monoclinic S12Tl5Y3 in C2, No. 5 was studied in r2SCAN, where its bulk modulus equals 36 GPa.

rhombohedral AgInS2 in R-3m, No. 166 was studied in r2SCAN, where its average volume per atom equals 19.9 Å3/atom. In the lab, AgInS2 (R-3m) shows a volume of 19.76 Å³/atom (diffraction).

Within r2SCAN+rVV10, orthorhombic N3VW in Pca21, No. 29 is found to have an average volume per atom of 10.2 Å3/atom.

Within r2SCAN+rVV10, monoclinic Al4As5In in C2, No. 5 is found to have a computed band gap Eg of 1.76 eV.

Within r2SCAN, monoclinic Be2Cu2O5 in Pm, No. 6 (remark: the magnetic order is undecided) is found to have a maximum atomic magnetic moment μ_max of 0.09 μB, a μ_0M_s of 0.02 T, an absolute spin polarisation at the Fermi level of 28 % and a magnetic energy difference ΔE = E_other − EFM (lowest-energy other order) of 1 meV per magnetic atom.

Within r2SCAN, monoclinic Ba3La2Sb4 in C2/c, No. 15 is found to have a mass density of 5.66 g/cm3, an energy relative to the most stable decomposition products of 32 meV per atom and an atomization energy per atom of 4.08 eV per atom.

Within r2SCAN+rVV10, trigonal HfNi2S6Zr in P312, No. 149 is found to have an E_form of -1.20 eV per atom.

Within r2SCAN, trigonal Al4As11Ga7 in P3m1, No. 156 is found to have an E_form of -0.52 eV per atom.

hexagonal FeRu4Si in P-6m2, No. 187 was studied in r2SCAN, where its average volume per atom equals 13.2 Å3/atom.

Within r2SCAN+U, orthorhombic Be2Cu3O5 in Pmmm, No. 47 (remark: not an altermagnet) is found to have a degree of spin polarisation of a current flowing in the best direction of 0.00 %, a maximum altermagnetic splitting ΔE_max of 0.00 eV and a mean altermagnetic band splitting of 0.000 eV.

Within HSE06, orthorhombic Co6Cu2Sb8Ti7 in Imm2, No. 44 is found to have a computed band gap Eg of 1.04 eV.

monoclinic CsFeSe2 in C2/c, No. 15 was studied in r2SCAN+rVV10, where its mass density equals 4.53 g/cm3, its energy relative to the most stable decomposition products equals -60 meV per atom and its atomization energy per atom equals 3.75 eV per atom.

rhombohedral AlC2LiO6 in R-3, No. 148 was studied in r2SCAN, where its bulk modulus equals 88 GPa.

K2AlSiB6 in R3m was studied in r2SCAN, where its bulk modulus equals 66 GPa.

Fe7Ir2 in P-3m1 was studied in r2SCAN, where its bulk modulus equals 211 GPa.

Within r2SCAN+U, monoclinic O8TiV5 in Cm, No. 8 is found to have an average volume per atom of 10.9 Å3/atom.

Fe3H9S2O15 in P1 was studied in r2SCAN+U, where its E_form equals -1.40 eV per atom.

orthorhombic Rh3SiTa in Cmmm, No. 65 was studied in r2SCAN, where its average volume per atom equals 14.1 Å3/atom.

The (112) surface of LiSbSe2 in Cm was studied in r2SCAN, where its γ_surf equals 0.24 J/m^2.

cubic BaKO6ReTa in F-43m, No. 216 was studied in HSE06, where its net magnetic moment μ equals 0.00 μB per atom.

MgS in I4/mcm was studied in r2SCAN, where its bulk modulus equals 56 GPa. In the lab, MgS (Fm-3m) shows a bulk modulus of 78.9 GPa (powder, high-pressure equation of state).

Within r2SCANh, bixbyite Ti2O3 in Ia-3 is found to have an E_form of -3.20 eV per atom. When Ti2O3 (R-3c) is measured, the formation enthalpy is -1518 kJ/mol (298 K).

Within the RPA on the bulk modulus (on r2SCAN's orbitals), orthorhombic B6CoScV in Pbam, No. 55 is found to have a bulk modulus K calculated within the RPA of 242 GPa.

Within r2SCAN+rVV10, monoclinic CoCuIn2Se5 in Pc, No. 7 is found to have an average volume per atom of 24.1 Å3/atom.

hexagonal AsMg3P2Y in P63mc, No. 186 was studied in r2SCAN, where its E_form equals -1.07 eV per atom.

monoclinic O5V2 in C2/m, No. 12 was studied in HSE06+D3, where its B (HSE06) equals 64 GPa, its shear modulus (HSE06) equals 32 GPa and its HSE06 Young's modulus equals 82 GPa. When O5V2 (Pmmn) is measured, the bulk modulus is 50 GPa.

Within HSE06, monoclinic O10Sb2Zr3 in Pc, No. 7 is found to have a computed minimum direct energy gap of 3.12 eV and a computed E_gap with SO coupling of 2.80 eV.

Within r2SCAN+rVV10, trigonal AsIn2N in P3, No. 143 is found to have an E_form of -0.16 eV per atom.

Within r2SCAN+U, triclinic FMoNaNiO5 in P-1, No. 2 (spin-restricted) is found to have an E_form of -1.52 eV per atom.

Within r2SCAN+U, orthorhombic F5FeMn in Cmcm, No. 63 is found to have a computed band gap Eg of 2.27 eV.

orthorhombic GeLiS4Sc in Pnma, No. 62 (gap: G0W0, wavelength: 589, thickness: 500) was studied in r2SCAN with independent particles and G0W0's gap, where absorption reaches 1 per μm, where its photon energy at which the absorption coefficient reaches 1 μm⁻¹ equals 3.55 eV.

ZrCu5 in F-43m was studied in r2SCAN, where its mass density equals 8.56 g/cm3, its energy relative to the most stable decomposition products equals 0 meV per atom, its atomization energy per atom equals 4.32 eV per atom and its electronic density of states at the Fermi level N(EF) equals 0.63 per eV per atom.